Computed values

B2 CeTe by DFT-LDA → cell length a 3.756 Å, density 8.390 g/cm3, average distance from each atom to its closest neighbor 3.253 Å, min. internuclear distance 3.253 Å
Mg2SrN2 in P-3m1, Sb_Mg center, dopant: Sb, 25% by GGA-PBE → theoretical widest gap in the density of states around EF 0.326 eV, theoretical highest occupied to lowest unoccupied eigenvalue gap 0.000 eV
BiSbGa2Te6 in Pm by SevenNet-0+D3(BJ) (machine-learned potential) → bulk modulus 27 GPa
Sb3GaSe4Te2 in Cm, ultrathin sheet, layer count 2 by DFT-LDA → density of states within about 0.2 eV of the Fermi energy 0.100 states/eV per atom
MoSeTe in P3m1, ultrathin sheet, 1 monolayer by rev-vdW-DF2 (remark: doubtful) → electron effective mass m* 0.64 m₀
Li4CaN2 in I41/amd, (110) surface, 5.3 Å film by GGA-PBEsol → average distance from each atom to its closest neighbor 1.984 Å, extent of the slab's atomic coordinates along the surface normal 5.220 Å, min. internuclear distance 1.813 Å
V2NbTaO10 in Pm by r2SCAN meta-GGA → theoretical Eg 1.9 eV
AlIn2As3 in I-4m2 by GGA-PBEsol (remark: doubtful: it includes the strain energy of another functional's geometry) → formation energy -0.3 eV atom⁻¹
ordered AlP0.5As0.5 in R3m, (11-20) face, 17.9 Å thick by MS2 → CBM depth below vacuum 4.4 eV
m-ZrO2, (010) face, 10.5 Å thick by GGA-PBEsol (remark: doubtful: it includes the strain energy of another functional's geometry) → E_surf 2.4 J m⁻²; vs experiment: ZrO2 (monoclinic, P21/c): mean surface energy 2.9 J/m² (surface enthalpy, hydrated surface, averaged over facets, calorimetry on nanoparticles)
L12 Zn3Ti, (111) face, 4.5 Å thick by RPBE (remark: doubtful) → density of states within about 0.2 eV of the Fermi energy 0.703 states/eV per atom
In2TeSe in C2/m, sheet, 1 layer by revTPSS (remark: doubtful: it includes the strain energy of another functional's geometry) → formation energy -0.3 eV atom⁻¹
orthorhombic tridymite (SiO2) in C2221, (110) face, 4.4 Å thick by HSE06 hybrid DFT → theoretical Eg 7.3 eV; vs experiment: bulk SiO2 (phase not stated): band gap 9.0 eV (300 K)
ordered Pt2Ge0.5Si0.5 in Cmmm, neutral Va_Ge center, 24-atom cell, chemical potentials of the pure elements by PET-OMAD-S (machine-learned potential) → formation energy E_f 2.3 eV
SnTaSe4 in P-3m1, neutral Cu_i center, 24-atom cell, chemical potentials of the pure elements by SevenNet-l3i5 (machine-learned potential) (remark: doubtful: it includes the strain energy of another functional's geometry) → formation energy E_f 0.4 eV
ordered AlAs0.5Sb0.5 in P3m1 by PET-OMAD-S (machine-learned potential) → bulk modulus 57 GPa
rock-salt LiCl in Fm-3m, Ag substituting for Li, 1 in 27 by DFT-LDA (remark: doubtful: it includes the strain energy of another functional's geometry) → substitution energy E_sub 3.3 eV
AlBAs2 in I212121, neutral B_As center (site 1 of 3), calculated in a cell of 32 atoms by HSEsol → theoretical highest occupied to lowest unoccupied eigenvalue gap 0.000 eV
Cd2Li4SiGeO8 in C2 by PBE+D3 → V/N 12 Å³ per atom
In2Ga3AlAs6 in Pm, Ge substituting for Ga (site 1 of 3), 1 in 6 by r2SCAN+rVV10 (remark: doubtful: it includes the strain energy of another functional's geometry) → substitution energy E_sub 1.5 eV
HfBaS3 in P3m1, (11-20) face, 6.7 Å thick by GGA-PBE → CBM depth below vacuum 3.3 eV
YB6 in Pm-3m by r2SCAN meta-GGA → density of states within about 0.4 eV of the Fermi energy 0.118 states/eV per atom
Zn3O2S in Imm2, (100) surface, 6.9 Å film by PBE+D3+U → theoretical direct band gap 2.080 eV
PtCoGeSi in Pmn21 by optB86b-vdW (remark: doubtful: it includes the strain energy of another functional's geometry) → formation energy -0.5 eV atom⁻¹
BN in P-6m2 by B3LYP → theoretical widest gap in the density of states around EF 6.082 eV, theoretical highest occupied to lowest unoccupied eigenvalue gap 6.082 eV; vs experiment: optical gap 6.04 eV (deep-UV cryogenic micro-photoluminescence of the exciton)
ordered CGe0.5Si2.5 in Cm, (010) face, 10.6 Å thick by GGA-PBE → work function 4.6 eV
ReCs2Cl6 in Fm-3m, neutral Va_Cs center, calculated in a cell of 36 atoms by r2SCAN meta-GGA → average outward breathing displacement of the defect's nearest neighbours 0.024 Å, maximum displacement of a host atom from its unrelaxed position 0.034 Å
FeB-type TiSi in Pnma, Hf substituting for Ti, 12.5% Hf by GGA-PBEsol → cell length a 6.512 Å, lattice parameter b 3.639 Å, cell length c 5.000 Å, mean dopant-site bond length (CN = 7) 2.662 Å, ΔV_atom/V_atom 2.126 %
Co2Cu2Al in I4/mmm, (001) surface, 7.3 Å film by PET-OMat-S (machine-learned potential) → E_surf 1.6 J m⁻²
WNbSi4 in C2/m by PET-MAD-S 1.6 (machine-learned potential) → bulk modulus 175 GPa
Sn3HfSi2Ge2O16 in Pmm2 by MACE-MPA-0 (machine-learned potential) → formation energy -2.2 eV atom⁻¹
Ti2N2FBr in Pmm2, ultrathin sheet, 1 monolayer by PBE+D3(BJ) (remark: doubtful) → CBM depth below vacuum 5.9 eV